Computed values

Calculations on Ga$_2$AlPSb$_2$ (P3m1) (under biaxial strain of -1% in the (10-10) plane) with DFT-PBEsol yield a volume of 25.5 Å³/atom. Calculations on ordered TaWS$_{3.5}$Se$_{0.5}$ (P3m1) with rVV10 yield a volume of 19.7 Å³/atom. Calculations on Ta$_5$Pt$_3$ (Cmmm) with DFT-PBEsol yield a volume of 16.5 Å³/atom. As measured, unstrained BaSi2 (Pnma) has a volume of 29.03 Å³/atom (diffraction). With MACE-MPA-0 (machine-learned potential), we obtain for orthorhombic BaSi$_2$ (under biaxial strain of -1.6% in the (010) plane) a volume of 28.5 Å³/atom.